compound  symmetry  system  method  remark  highest Γ-point phonon frequency [1/cm]  experiment
CuInF4  C2/m  -  GGA-PBEsol  without LO-TO splitting  462  -
GaSbP2  P-4m2  -  GGA-PBEsol  without LO-TO splitting  308  -
GaBi3Al4O12  R3  -  SevenNet-l3i5 (machine-learned potential)  without LO-TO splitting  729  -
CuPt-ordered InGaSb2  R3m  -  GGA-PBEsol  without LO-TO splitting  207  -
β-GaS  -  -  PBE+D3(BJ)  without LO-TO splitting  358  highest zone-centre phonon = 360 cm⁻¹ (hexagonal layered, 300 K, Raman spectroscopy)
Rb2CaH4  I4/mmm  -1% equibiaxial strain in (110)  PET-MAD-S 1.6 (machine-learned potential)  without LO-TO splitting  1187  -
Nb2Se5  C2/m  -  GGA-PBE  without LO-TO splitting  298  -
NbSe2  -  two-dimensional crystal  GFN1-xTB (tight binding)  without LO-TO splitting  265  -
MgZn2O3  I-4m2  +2.4% (001) biaxial strain, out-of-plane dimension fixed  vdW-DF-C09  without LO-TO splitting  540  -
SnSi5  P3m1  -2.4% equibiaxial strain in (0001)  PET-OMAD-S (machine-learned potential)  without LO-TO splitting  490  -
K2SbNbO6  Pmm2  -  GGA-PBEsol  without LO-TO splitting  794  -
Hg2ZnS2Se  P3m1  -3% uniaxial strain along [1-100], other dimensions held  PET-OMat-S (machine-learned potential)  without LO-TO splitting  283  -
Nb2TiVO8  C2/m  -  PET-OMat-S (machine-learned potential)  without LO-TO splitting  690  -
Li2MgSb  P4/mmm  -  GGA-PBE  without LO-TO splitting  336  -
fluorite-type LuH2  Fm-3m  -  GGA-PBEsol  without LO-TO splitting  1200  highest zone-centre phonon = 1200 cm⁻¹ (powder, Raman spectroscopy)
spinel Co3S4  -  +2.25% equibiaxial strain in (001)  r²SCAN  without LO-TO splitting  399  Co3S4 (cubic thiospinel, Fd-3m): highest zone-centre phonon = 389 cm⁻¹ (film, Raman spectroscopy)
NiCuIn2  C2/m  -  PET-OMat-S (machine-learned potential)  without LO-TO splitting  228  -
TiNbRu2  P4/mmm  -1.5% strain applied along the [110] axis  PET-OMat-S (machine-learned potential)  without LO-TO splitting  292  -
AlPO4  I-4  -  GGA-PBEsol  without LO-TO splitting  1090  -
LaGe3  Pm-3m  -  DFT-LDA  without LO-TO splitting  190  -
Pt2PdSi  P21/m  -  PET-OMat-S (machine-learned potential)  without LO-TO splitting  383  -
Al2AsSb  R3m  -  PET-OMat-S (machine-learned potential)  without LO-TO splitting  349  -
PbSn3O8  Cmmm  -  MACE-MPA-0 (machine-learned potential)  without LO-TO splitting  671  -
MnFe2CoNi8  Pmm2  -  PET-OMat-S (machine-learned potential)  without LO-TO splitting  282  -
SnSe2  -  sheet  PET-OMat-S (machine-learned potential)  without LO-TO splitting  251  -
CuAu-ordered AlGaN2  -  +1% equibiaxial strain in (001)  r²SCAN+D3(BJ)  without LO-TO splitting  703  -
InGa4As5  I-4m2  -  SevenNet-l3i5 (machine-learned potential)  without LO-TO splitting  239  -
Ti3VO8  Cm  -  GGA-PBEsol  without LO-TO splitting  825  -
Sc3InAl2N6  C2  -  PET-OMat-S (machine-learned potential)  without LO-TO splitting  649  -
PtSe2  -  two-dimensional crystal, +0.5% in-plane uniaxial strain perpendicular to the shortest lattice vector  r²SCAN  without LO-TO splitting  232  -
Be2TaVB2  P-6m2  -  MACE-MPA-0 (machine-learned potential)  without LO-TO splitting  860  -
tetragonal perovskite BaTiO3  -  +2% equibiaxial strain in (001)  GGA-PBEsol  without LO-TO splitting  490  unstrained BaTiO3 (P4mm): highest zone-centre phonon = 515 cm⁻¹ (single crystal, Raman)